- monoclinic Mg$_{4}$NiO$_{5}$ in P2/m: r2SCAN+U calculated energy band gap 3.76 eV
- orthorhombic Zn(HF)F$_{2}$·H$_{2}$O in Cmc2$_{1}$: HSE06+D3 magnetic moment per atom 0.00 μ_B/atom
- hexagonal Fe$_{3}$Sn: r²SCAN max. atomic moment 2.78 Bohr magnetons, saturation magnetization 1.64 T, unsigned degree of spin polarisation at E$_{F}$ 32 %, energy advantage of parallel spin alignment over the best alternative arrangement 49 meV per magnetic atom [expt.: ordered moment = 2.27 μB (single crystal, for Fe, 2 K, SQUID saturation magnetisation per Fe), saturation magnetisation = 1.48 T (300 K)]
- rhombohedral Sr$_{4}$Zn$_{3}$Al$_{3}$Si$_{17}$ in R3c: r²SCAN crystal density 3.21 g/cm³, formation energy with respect to competing phases 78 meV per atom, cohesive energy 3.94 eV atom⁻¹, electronic DOS g(E$_{F}$) 0.22 per eV per atom
- orthorhombic K$_{2}$ZnH$_{2}$Te in Pmmn: an optimally tuned hybrid (PBE-based) tuned amount of Fock exchange in the short range 39.8 %, quadratic spread of the Wannier function used to tune the functional 2.85 Å²
- rhombohedral Ag$_{2}$TeCl$_{6}$ in R-3: r2SCAN+rVV10 enthalpy of formation -0.72 eV atom⁻¹
- tetragonal Y$_{2}$Ge$_{2}$O$_{7}$(201) surface in P4$_{1}$2$_{1}$2: r²SCAN (remark: perhaps lowered by a distortion) surface energy per unit area 1.38 J/m^2
- cubic Pa$_{3}$P$_{4}$(111) surface in I-43d: r²SCAN surface energy per unit area 1.42 J/m^2
- monoclinic CrPSe$_{3}$ in C2/m: r²SCAN max. atomic moment 3.53 Bohr magnetons, saturation magnetization 0.00 T, unsigned degree of spin polarisation at E$_{F}$ 0.00 %, energy advantage of parallel spin alignment over the best alternative arrangement -20 meV per magnetic atom
- ThHfO4 in I41/a: r²SCAN crystal density 9.78 g/cm³, formation energy with respect to competing phases 81 meV per atom, cohesive energy 7.87 eV atom⁻¹
- monoclinic V$_{2}$W$_{4}$O$_{17}$ in C2/m: r²SCAN V/N 13.4 A^3/atom
- tetragonal WB, dilute limit of Cu doping: r²SCAN solution enthalpy ΔH$_{sol}$ of copper 1.22 eV, enthalpy of dissolution per Cu atom at saturation 1.22 eV, Cu-induced volume change per dopant atom -1.8 Å³, heat of solution at saturation minus that from the element 0.00 eV
- rhombohedral Ga$_{2}$GeSiSe$_{2}$ in R3m: r2SCAN+rVV10 shear elastic modulus 25 GPa, E 62 GPa
- orthorhombic BaCu$_{2}$Te$_{2}$ in Pnma: r²SCAN enthalpy of formation -0.86 eV atom⁻¹
- monoclinic RbSc$_{7}$Ta$_{2}$B$_{16}$O$_{2}$ in P2/m: r2SCAN+rVV10 (remark: with most of the surface rearranged) area fraction of the dominant facet family in the Wulff shape 96 %
- Au2Ti6N5 in P4/mmm: r²SCAN crystal density 7.98 g/cm³, formation energy with respect to competing phases 161 meV per atom, cohesive energy 5.98 eV atom⁻¹, electronic DOS g(E$_{F}$) 0.49 per eV per atom
- Na2InGaTe4 in I-42m: r2SCAN+rVV10 V/N 29.6 A^3/atom
- rhombohedral Ba$_{3}$Re$_{2}$O$_{9}$ in R-3m: r²SCAN V/N 14.0 A^3/atom
- Cs3AuI2 in P4/mmm, (110) surface: band alignment in G0W0 (on r2SCAN's bands) ionization energy (G0W0) 5.93 eV, G0W0 electron affinity 1.53 eV, G0W0 valence band offset E$_{v}$(Si) − E$_{v}$(material) for the most stable surface -0.01 eV, minimum band offset relative to Si (G0W0) -0.01 eV, electron barrier height Φ$_{e}$ from silicon at the most stable surface calculated with G0W0 3.09 eV
- rhombohedral MgMoN$_{2}$ in R-3m: r²SCAN V/N 9.8 A^3/atom [expt.: MgMoN2 (P63/mmc): volume = 9.68 Å³/atom (298 K, diffraction)]
- RhBiSb in P21/c, (100) surface: r²SCAN r²SCAN adsorption energy E$_{ads}$ of molecularly adsorbed H$_{2}$ -0.25 eV
- triclinic Sr$_{3}$Sn$_{2}$Se$_{5}$ in P1, neutral Se vacancy ($\mathrm{V_{Se}}$): r2SCAN+rVV10 net moment change per monovacancy (ΔM$_{vac}$) 0.00 Bohr magnetons
- rhombohedral Sn$_{3}$WO$_{6}$ in R3: rev-vdW-DF2 crystal density 6.03 g/cm³
- triclinic CdZn$_{3}$In$_{2}$Al$_{2}$As$_{4}$S$_{4}$ in P1: LDA donor level depth E$_{C}$ − E$_{D}$ (hydrogenic model) 11.0 meV, effective donor Bohr radius a$_{D}$ 56.9 Å, effective static dielectric constant seen by a point charge 11.5
- Hf2SiN4 in Fd-3m: r²SCAN V/N 11.5 A^3/atom
- hexagonal CaTa$_{2}$O$_{4}$ in P-6m2: HSE calculated minimum direct band gap 2.59 eV, calculated energy gap including spin-orbit interaction 1.96 eV
- triclinic Ni$_{2}$Pt$_{3}$(001) surface in P-1: r²SCAN (remark: on (001), next to Pt) r2SCAN CH$_{4}$(g) dissociative chemisorption barrier 1.09 eV, r2SCAN CH$_{4}$* dissociation barrier 1.17 eV, r2SCAN TS energy for CH$_{4}$ dissociation relative to the gas-phase molecule and clean surface 1.09 eV, r²SCAN co-adsorption energy of adjacent CH$_{4}$ fragments 0.43 eV
- triclinic Nd$_{2}$Ge$_{3}$O$_{9}$ in P-1, carriers: electrons: HSE (remark: without spin-orbit coupling) HSE06 electron effective mass along the lightest direction 0.39 m₀, HSE06 electron effective mass along the heaviest direction 0.53 m₀, assured conduction-band density of states effective mass at the HSE06 level 0.42 m₀, electron complexity factor (HSE06) 1, assured Fermi surface complexity factor for electrons from HSE06 1, minimum same-k energy spacing from the lowest conduction band to the next near the conduction band minimum in HSE06 1.51 eV
- CsTi28B32O8N8 in P-6m2: r2SCAN+rVV10 magnetic moment per atom 0.00 μ_B/atom
- CrGe2 in I4/mcm: GGA-PBEsol enthalpy of formation -0.07 eV atom⁻¹
- Sr9As16Te9 in Pmn21: r2SCAN+rVV10 crystal density 4.99 g/cm³, formation energy with respect to competing phases 27 meV per atom, cohesive energy 3.67 eV atom⁻¹
- hexagonal ZnSc$_{2}$Ga$_{2}$O$_{7}$ in P6$_{3}$mc: r²SCAN calculated energy band gap 3.04 eV